Hf2NiGa (P4/mmm) | GGA-PBEsol | volume: 16.5 Å3/atom
Rb2ZrCl2Br4 (C2/m), -2% [010] uniaxial strain | HSE | calculated E_gap: 3.99 eV
CuSeO3 (P-1) | r2SCAN+D4 (remark: not the ground state) | largest local magnetic moment (spin contribution): 0.668 Bohr magnetons; vs measured: CuSeO3 (P21/c): ordered moment 0.73 μB (for Cu, the larger of two copper sites' moments, at 1.5 K, by neutron diffraction, on a powder and a single crystal)
PbSiO4 (P2/c) | r²SCAN (remark: without LO-TO splitting) | highest phonon wavenumber at q = 0 (without LO–TO splitting): 819 cm-1